Simulation summary

Task: estimate the PBEsol result for tetragonal Al5As2Sb3 [I-4m2, tetragonal].
Answer: heat of formation -0.21 eV/atom

Task: estimate the LDA+U result for Nd2MnO4 [I4/mmm] (on the lattice of Nd2CuO4) (remark: doubtful: the cells may be in different spin or electronic states, so their differences needn't come from the stated change).
Answer: net spin moment 1.43 μB per atom

Q: What does GW (G₀W₀@PBE) give for trigonal ScGeBi3Se7 [P3m1, trigonal] (+5.4% shear strain between [0001] and [11-20])?
A: The theoretical E_g is 0.92 eV.

Q: What does r2SCAN give for trigonal SiSn [P3m1, trigonal]?
A: The Voigt–Reuss–Hill shear modulus is 42.06 GPa, the VRH Young's modulus is 103.4 GPa, the second-order elastic constant C11 is 127.3 GPa, the second-order elastic constant C12 is 37.83 GPa and the second-order elastic constant C13 is 23.87 GPa.

Q: What does PET-MAD-S 1.6 (machine-learned potential) give for a two-dimensional structure of SnSSe (+1.6% biaxial strain in its plane)?
A: The energy relative to the unstrained structure is 5.791 meV/atom and the average in-plane stress (tensile positive) is 1.377 N/m.

Task: estimate the r2SCAN result for orthorhombic GaAl2N3 [Immm, orthorhombic] (+1.6% uniaxial strain along [100]) (remark: doubtful).
Answer: effective mass of electrons 0.39 m_0

In experiments on FeGaO3 (orthorhombic Pc2_1n, Pna21) at ambient pressure, the saturation moment per atom is 0.09 μB (ceramic, 5 K, vibrating sample magnetometry).
Task: estimate the PBEsol result for rhombohedral FeGaO3 [R32, rhombohedral] (at 4 GPa).
Answer: net spin moment 0.00 μB per atom

Q: What does PBEsol give for GeSi3O8 [P2/m] (+2% biaxial strain in the (010) plane)?
A: The effective mass of electrons is 0.44 m_0.

Q: What does PBEsol give for orthorhombic Sc5In2N7 [Immm, orthorhombic] (Immm order with 48% unlike pairs)?
A: The unit-cell parameter a is 3.212 Å, the unit-cell parameter b is 4.531 Å, the c-axis length is 22.32 Å, the theoretical density is 5.648 g cm⁻³ and the mean nearest-neighbor separation is 2.230 Å.

Experiment gives AgAlS2 (I-42d) a band gap of 3.13 eV (chalcopyrite).
Q: What does PBEsol give for chalcopyrite AgAlS2 [I-42d, tetragonal]?
A: The theoretical E_g is 1.83 eV.

Experiment gives TiCu (P4/nmm) a formation enthalpy of -19.2 kJ/mol (powder, high-temperature calorimetry).
Q: What does PBEsol give for γ-TiCu?
A: The heat of formation is -0.15 eV/atom.

Q: What does TPSS give for delafossite CuTaN2 [R-3m, rhombohedral] (remark: doubtful)?
A: The effective mass of electrons is 0.33 m_0.

Task: estimate the MS2 result for tetragonal Mg2CrMoO8 [I-4m2, tetragonal] (remark: doubtful: it includes the strain energy of another functional's geometry).
Answer: heat of formation -2.12 eV/atom

Q: What does PBE give for hexagonal Mo2RuN3 [P-6m2, hexagonal] (remark: doubtful: it includes the strain energy of another functional's geometry)?
A: The heat of formation is 0.00 eV/atom.

Q: What does PBE give for tetragonal CoIr [P4mm, tetragonal]?
A: The theoretical E_g is 0.00 eV.

Q: What does PW91 give for rhombohedral BiAlO3?
A: The theoretical minimum direct band gap is 2.827 eV.

Task: estimate the SCAN result for hexagonal MoVS2Se2 [P-6m2, hexagonal] (+2.4% biaxial strain in the (0001) plane, other dimensions held).
Answer: net spin moment 0.17 μB per atom

Task: estimate the PBEsol result for rock salt CeTe (+0.75% biaxial strain in the (001) plane).
Answer: net spin moment 0.47 μB per atom

Q: What does HSE06 give for monoclinic CuCrHfSe4 [P2/m, monoclinic] (-1% uniaxial strain along [001])?
A: The net spin moment is 0.43 μB per atom.

Task: estimate the r2SCAN result for tetragonal KLaZr2O6 [I-42m, tetragonal] (+1.2% biaxial strain in the (001) plane).
Answer: effective mass of electrons 1.65 m_0

Q: What does PET-MAD-S 1.6+D3(BJ) (machine-learned potential) give for rhombohedral BiGaSe2Te [R3m, rhombohedral] (remark: without LO-TO splitting)?
A: The highest Γ-point phonon frequency is 189 cm^-1.

Q: What does Tersoff (force field) give for monoclinic GeSi5 [P2/m, monoclinic] (at 3 GPa) (remark: without LO-TO splitting)?
A: The highest Γ-point phonon frequency is 552 cm^-1.

Task: estimate the r2SCAN result for orthorhombic ZrSnSe4 [Cmmm, orthorhombic] (at 4.5 GPa).
Answer: near-Fermi-level density of states (DOS, window half-width ≈ 0.2 eV) 0.126 states/eV per atom

Task: estimate the HSE06@PBE result for orthorhombic NaZnHCl2 [Pmmm, orthorhombic] (at 15 GPa).
Answer: theoretical minimum direct band gap 4.926 eV

Q: What does LAK give for Nb2InC MAX phase [P63/mmc, hexagonal]?
A: The near-Fermi-level density of states (DOS, window half-width ≈ 0.2 eV) is 0.443 states/eV per atom.

When InTe (Fm-3m) is measured, the volume is 29.22 Å³/atom (diffraction).
Task: estimate the LDA result for hexagonal InTe [P63/mmc, hexagonal].
Answer: V/N 34.5 Å³ per atom

In the lab, SiO2 (P42/mnm) shows an optical gap of 8.75 eV (single crystal, 290 K, optical absorption threshold).
Task: estimate the PBE result for rutile-type SiO2.
Answer: theoretical minimum direct band gap 5.156 eV

Task: estimate the LDA result for VReS4 [P-6m2].
Answer: near-Fermi-level density of states (DOS, window half-width ≈ 0.2 eV) 0.935 states/eV per atom

Task: estimate the LDA result for tetragonal Ag6InSn [P4/mmm, tetragonal] (remark: doubtful).
Answer: near-Fermi-level density of states (DOS, window half-width ≈ 0.2 eV) 0.347 states/eV per atom

Task: estimate the PBE+U result for triclinic CaCr3V4O12 [P-1, triclinic].
Answer: highest spin moment of any atom 3.710 μ_B

Measurements on ZnTe (F-43m) find a band gap of 2.2 eV (approximate).
Task: estimate the SCAN result for ZnTe [P6222].
Answer: theoretical minimum direct band gap 0.784 eV

Task: estimate the PET-OMat-S (machine-learned potential) result for Nd2V2O7 [Fd-3m].
Answer: V/N 12.6 Å³ per atom